AlGaO3(11-20) (R3c, No. 161) (7.3 Å thick) was studied in DFT-LDA, where its ionization potential equals 7.33 eV.

When undoped Sb2SeTe2 (alloy, R-3m) is measured, the band gap is 0.24 eV (300 K, infrared transmission). A neutral Se interstitial in Sb2SeTe2 (P1) (30-atom cell) was studied in PBE0@PBE, where its theoretical widest gap near the Fermi level equals 1.271 eV and its theoretical gap between filled and empty levels equals 1.271 eV.

Ca2NI (R-3m, No. 166) was studied in DFT-LDA, where its theoretical smallest direct gap equals 2.321 eV.

A 2D form of Pb2SeS was studied in DFT-LDA (remark: doubtful), where its ionization potential equals 6.80 eV.

Within PW91, a neutral silicon vacancy (site 4 of 4) in SiGe (Pm, No. 6) (32-atom cell, Ge-rich growth conditions) (remark: doubtful: it includes the strain energy of another functional's geometry) is found to have a defect formation energy of 2.70 eV.

As measured, WSe2 (P63/mmc) has a density of 9 g/cm³ (hexagonal). 2H-tungsten diselenide was studied in rev-vdW-DF2 (remark: doubtful), where its density equals 9.171 g/cm³.

Within r²SCAN, Zn4TeSe3 (P-43m) is found to have a lattice constant a of 5.779 Å.

Zn2Cd4Te3S3 (C2, No. 5) was studied in PET-MAD-S 1.6+D3(BJ) (machine-learned potential), where its transverse speed of sound in a polycrystal equals 1.808 km/s and its elastic Debye temperature equals 200.9 K.

Within AM05, FeRuSr2O6 (Fm-3m, No. 225) (remark: not the ground state) is found to have a density of states within about 0.4 eV of the Fermi level of 0.501 states/eV per atom, a spin polarisation near the Fermi level of 34.44 % and a largest spin moment on one atom of 3.390 μB.

PdSeS(010) (P21/c, No. 14) (11.5 Å thick) was studied in GGA-PBEsol, where its work function equals 4.77 eV.

A neutral tin vacancy (next to 1 Ge and 3 Sn) in GeSn7 (P-43m, No. 215) (32-site supercell) was studied in GGA-PBE, where its density of states within about 0.4 eV of the Fermi level equals 0.344 states/eV per atom.

Within GGA-PBE, TiSrBaO4 (I4mm, No. 107) (remark: doubtful) is found to have a hole mass (harmonic mean over directions) of 1.772 m_e.

CdNiPt2(010) (C2/m, No. 12) (5.5 Å thick) was studied in DFT-LDA, where its density of states within about 0.2 eV of the Fermi level equals 1.647 states/eV per atom.

A sheet of Tl2O (R-3m) (4 layers) was studied in HSE, where its ionization potential equals 5.06 eV.

PdRh(110) (P4/mmm, No. 123) (7.7 Å thick) was studied in GGA-PBE, where its theoretical band gap equals 0.00 eV.

Measurements on TiO2 (phase not stated) find an electron affinity of 4.1 eV (from conduction band minimum versus vacuum). bronze-phase titanium dioxide(100) (17.3 Å thick) was studied in revPBE, where its electron affinity equals 4.44 eV.

Within PBE+D3(BJ), a nitrogen-for-sulfur substitution in Mo2SSe3 (P3m1, No. 156) (on 1 of 4 sublattice sites) is found to have a theoretical gap between filled and empty levels of 0.000 eV.

Within GGA-PBEsol, rhombohedral lithium niobate(11-20) (R3c, No. 161) (7.7 Å thick) is found to have an ionization potential of 7.19 eV.

Within LDA (VWN), a gallium-for-nickel substitution (site 3 of 3) in Ni5Co4Fe3 (Pmmm, No. 47) (doped with 20% gallium) is found to have a density of states within about 0.4 eV of the Fermi level of 1.010 states/eV per atom, a spin polarisation near the Fermi level of -44.98 %, a net spin moment of the cell of 15.64 μB and a largest spin moment on one atom of 2.650 μB.

Substitutional indium in hcp aluminum (P63/mmc, No. 194) (doped with 3.12% indium) was studied in GGA-PBEsol, where its density of states within about 0.4 eV of the Fermi level equals 0.409 states/eV per atom.

Within DFT-LDA, a neutral vanadium-on-tungsten antisite defect (site 1 of 2) in VMoW2S8 (Pmm2, No. 25) (24-site supercell, all Δμ = 0 relative to the elemental phases) (remark: doubtful: it includes the strain energy of another functional's geometry) is found to have a defect formation energy of 0.03 eV.

Within GGA-PBEsol, Ga3As2Sb(010) (Imm2, No. 44) (18.5 Å thick) is found to have a theoretical smallest direct gap of 0.482 eV.

ZnMg2Cd3S4Se2 (P3m1, No. 156) was studied in SevenNet-0 (machine-learned potential), where its shear modulus (Hill average) equals 15.26 GPa, its Young's modulus (Hill average) equals 41.61 GPa, its elastic constant C11 equals 73.28 GPa, its elastic constant C12 equals 42.00 GPa, its elastic constant C13 equals 34.78 GPa and its elastic constant C33 equals 86.49 GPa.

A neutral gallium vacancy in gallium phosphide (32-site supercell) was studied in GGA-PBEsol (remark: doubtful: the moment doesn't fit the electron count, so bands are partly filled on this k-mesh), where its net spin moment of the cell equals 1.889 μB and its largest spin moment on one atom equals 0.163 μB.